SnBi3Sr2Ba2O12 (space group R-3) by r2SCAN+rVV10 -> average volume per atom 15 A^3/atom
NbTi4C3N2 (space group I4/mmm) by r2SCAN meta-GGA -> average volume per atom 10 A^3/atom
Pt3ScB (space group Cmm2) by r2SCAN meta-GGA -> average volume per atom 15 A^3/atom
Li2ZnGeS4 (space group I-4) by r2SCAN meta-GGA -> average volume per atom 20 A^3/atom [lab value: Li2ZnGeS4 (Pc): volume 19.84 Å³/atom (296 K, diffraction)]
Au3Cu2Ca (space group P6/mmm) by r2SCAN meta-GGA -> average volume per atom 18 A^3/atom
Ag4Pd4YLu (space group Amm2) by r2SCAN meta-GGA -> average volume per atom 18 A^3/atom
PtO2 (space group P6_3mc) by HSE06+D3 -> average volume per atom 11 A^3/atom
delafossite GaCuO2 by r2SCAN+D4 -> average volume per atom 11 A^3/atom [lab value: volume 11.32 Å³/atom (diffraction)]